r2SCAN, quasi-harmonic to first order run on HfSiO4 (I41/amd) finished: α_c (300 K, r²SCAN) = 4.3 10⁻⁶/K [observed: linear thermal expansion coefficient 4.9 10⁻⁶/K (along c, 293 to 793 K, quoted from Bayer)]
r2SCAN, quasi-harmonic to first order run on scheelite HfGeO₄ finished: α_c (300 K, r²SCAN) = 7.2 10⁻⁶/K
r2SCAN+rVV10, quasi-harmonic to first order run on AlHf₂N MAX phase (P6₃/mmc) finished: α_c (300 K, r²SCAN) = 7.1 10⁻⁶/K
r2SCAN+rVV10, quasi-harmonic to first order run on InCdAsS (P3m1) finished: α_c (300 K, r²SCAN) = 4.4 10⁻⁶/K
r2SCAN, quasi-harmonic to first order run on Pb3GeO8 (Immm) finished: α_c (300 K, r²SCAN) = 9.0 10⁻⁶/K
r2SCAN, quasi-harmonic to first order run on Ba2Hf7O16 (R-3) finished: α_c (300 K, r²SCAN) = 6.4 10⁻⁶/K
r2SCAN, quasi-harmonic to first order run on Ga₂SiO₅ (Pnnm) finished: α_c (300 K, r²SCAN) = -1.7 10⁻⁶/K